Benchmark for C7H15N3O6 (P1)

### Volume
| source | value | notes |
|---|---|---|
| lab | 8.51 Å³/atom | 105 K, diffraction |
| r2SCAN+rVV10 | 8.1 Å³/atom | calculated |